A two-dimensional crystal of Bi5SbTe9 was studied in HSE06@PBE, where its conduction band minimum below the vacuum level equals 4.25 eV.

A neutral In-on-Al antisite in LuInScAlO6 (space group R3) (40-atom cell, from the pure elements) was studied in PET-OMat-S+D3(BJ) (machine-learned potential), where its formation enthalpy equals 3.88 eV.

Ga3AlP3As (space group P3m1) was studied in r2SCAN, where its lattice parameter along the a axis equals 3.884 Å and its c-axis lattice parameter equals 12.80 Å.

Within AM05, TaV4WC6 (space group P-6) is found to have an average DOS within approximately ±0.4 eV of the Fermi level of 0.840 states/eV per atom.

The point defect As_Te in wurtzite CdTe (1-in-18 replacement) was studied in r2SCAN (remark: doubtful: it includes the strain energy of another functional's geometry), where its ΔE_sub equals 1.63 eV.

The (010) surface plane of TiO2 (space group Pnma, No. 62) (5.6 Å thick layer) was studied in HSE06, where its ionization potential (IP) equals 8.93 eV. Experiment gives TiO2 (phase not stated) an ionisation energy of 7.3 eV.

Within rVV10, PtSSe (space group P-3m1, No. 164) is found to have an average DOS within approximately ±0.4 eV of the Fermi level of 0.195 states/eV per atom.

A two-dimensional crystal of PbSn2O3 (space group Pmmn, No. 59) (layer count 2) was studied in HSE06@PBE, where its ionization potential (IP) equals 4.98 eV.

Within PBE, Si2GeC (space group P-4m2) is found to have a bulk modulus of 115 GPa.

Within PET-OMat-S (machine-learned potential), the (10-10) surface plane of NiAs-type CrSb (6.8 Å thick layer) is found to have a surface energy of 0.90 J/m2.

A neutral Se vacancy (6-fold site) in a sheet of Sb2Se2Te (under -1.5% of biaxial strain in its plane, 35-atom cell, from the pure elements) was studied in PET-MAD-S 1.6 (machine-learned potential), where its formation enthalpy equals 1.40 eV.

Within PBEsol, the (110) surface plane of Ni2Au3Al3 (space group P4mm, No. 99) (4.6 Å thick layer) is found to have an average DOS within approximately ±0.2 eV of the Fermi level of 0.564 states/eV per atom.

The point defect Zn_Ga (4-fold site) in Ga2AlInO6 (space group Cm, No. 8) (1-in-6 replacement) was studied in PBE, where its calculated largest E_g near the Fermi energy equals 2.069 eV and its calculated HOMO-LUMO energy gap ΔE_HL equals 0.000 eV.

The point defect Ni_Fe in ScTaFe2 (space group Fm-3m, No. 225) (1-in-16 replacement) was studied in PBEsol, where its ΔE_sub equals 0.22 eV.

Within rigid-ion Morse (force field), the (001) surface plane of LiAlO2 (space group P4_12_12, No. 92) (11.0 Å thick layer) is found to have a surface energy of 2.00 J/m2.

The (11-20) surface plane of Ga2AlN3 (space group P3m1, No. 156) (7.9 Å thick layer) was studied in PBEsol, where its calculated minimum direct band gap equals 1.790 eV. Measurements on Ga2AlN3 (alloy, P63mc) find a band gap of 4.09 eV (film, photoluminescence peak).

The (11-20) surface plane of CdHgTe2 (space group P3m1, No. 156) (11.5 Å thick layer) was studied in PBEsol, where its surface energy equals 0.19 J/m2.

Within PBEsol, Ge substituting for Si (next to 1 Mo, 5 Si and 4 W) in WMoSi4 (space group Cmme) (12.5% Ge) is found to have a lattice parameter along the a axis of 4.543 Å, a lattice constant b of 7.866 Å, a c-axis lattice parameter of 9.088 Å, a mean dopant-site bond length (CN = 10) of 2.636 Å and a relative change in volume per atom of 1.455 %.

Within HSE06@PBE, the (110) surface plane of orthorhombic tridymite (SiO2) (space group C222_1, No. 20) (4.4 Å thick layer) is found to have a conduction band minimum below the vacuum level of 2.50 eV. In the lab, SiO2 (phase not stated) shows an electron affinity of 0.9 eV.

Within vdW-DF2, WMo2 (space group C2/m, No. 12) is found to have an average DOS within approximately ±0.2 eV of the Fermi level of 0.564 states/eV per atom.

Within PBEsol, the (10-10) surface plane of Fe3Co3NiPd2 (space group P31m, No. 157) (3.8 Å thick layer) (remark: doubtful) is found to have a net magnetic moment μ of 1.72 μB per atom.

The (010) surface plane of Hg3ZnSe2Te2 (space group Cm, No. 8) (10.9 Å thick layer) was studied in PBEsol, where its conduction band minimum below the vacuum level equals 4.53 eV.

A sheet of Pd3SeS5 was studied in r2SCAN (remark: doubtful), where its conduction band minimum below the vacuum level equals 5.20 eV.

Within r2SCAN, orthorhombic SrRuO3 is found to have a net magnetic moment μ of 0.40 μB per atom. When it is measured, the saturation moment per atom is 0.28 μB (orthorhombic perovskite).

Within PET-OMat-S (machine-learned potential), the point defect Vac_As⁰ (site 2 of 5) in Ga3Al3As5Sb (space group P3m1, No. 156) (36-atom supercell, referenced to the pure elements) is found to have a formation enthalpy of 3.60 eV.

Within PBE, the point defect Sb_Sn (site 1 of 3) in SiSn (space group P3m1, No. 156) (1-in-12 replacement) is found to have a ΔE_sub of 0.61 eV.

Within PBEsol, In5PAs4 (space group R3m, No. 160) is found to have a lattice parameter along the a axis of 4.279 Å, a c-axis lattice parameter of 52.34 Å, a mass per unit volume of 5.429 g cm⁻³, an average nearest-neighbor distance of 2.608 Å and a smallest interatomic separation of 2.552 Å.

The point defect Vac_Si⁰ (next to 5 Si, 3 Ti and 2 W) in TiWSi4 (space group F222, No. 22) (36-atom supercell, referenced to the pure elements) was studied in r2SCAN, where its formation enthalpy equals 1.41 eV.

Within HSE06, the point defect S_i⁰ in BeCdZn2S4 (space group P3m1, No. 156) (32 atoms per supercell) is found to have a calculated largest E_g near the Fermi energy of 2.960 eV and a calculated HOMO-LUMO energy gap ΔE_HL of 2.960 eV.

Within PBE+D3(BJ), ScB3N4 (space group Imm2) is found to have a lattice parameter along the a axis of 2.638 Å, a lattice constant b of 25.79 Å and a c-axis lattice parameter of 4.380 Å.

Within PBEsol, the point defect Vac_Si⁰ (site 2 of 3) in HfSiC2 (space group P3m1, No. 156) (36 atoms per supercell) is found to have a calculated HOMO-LUMO energy gap ΔE_HL of 0.000 eV.

The (100) surface plane of In3Ga2AlP6 (space group C2, No. 5) (12.0 Å thick layer) was studied in r2SCAN, where its surface energy equals 0.77 J/m2.